With DFT (r2SCAN), we obtain for monoclinic WFe2B3 (C2/m, No. 12) a computed electronic band gap of 0.0 eV.
Calculations on tetragonal OsTcO6 (P4/mmm, No. 123) (at 8 GPa) with RPBE yield a computed electronic band gap of 0.0 eV.
With GW (G₀W₀@PBE), we obtain for tetragonal InGaAl2N4 (I-4, No. 82) (at 5 GPa) a computed electronic band gap of 3.5 eV.
Calculations on triclinic Mg4SnGeSi2N8 (P1, No. 1) with HSE06@PBE yield a computed electronic band gap of 4.1 eV.
Calculations on Ge3Si3N8 (Pm) with HSE06@PBE yield a computed electronic band gap of 4.4 eV.
With hybrid DFT (HSE06), we obtain for O3-NaRhO2 (under biaxial strain of +1.5% in the (0001) plane, other dimensions fixed) a computed electronic band gap of 3.1 eV. As measured, unstrained NaRhO2 (R-3m) has a band gap of 1.8 eV (298 K, UV-vis diffuse reflectance).
Calculations on Sc2GaAlO6 (P-6m2) (+1.6% uniaxial strain along [0001], other dimensions held) with DFT (PBE) yield a computed electronic band gap of 3.1 eV.
Calculations on GeSi5N8 (Pm) with hybrid DFT (HSE06) yield a computed electronic band gap of 5.8 eV.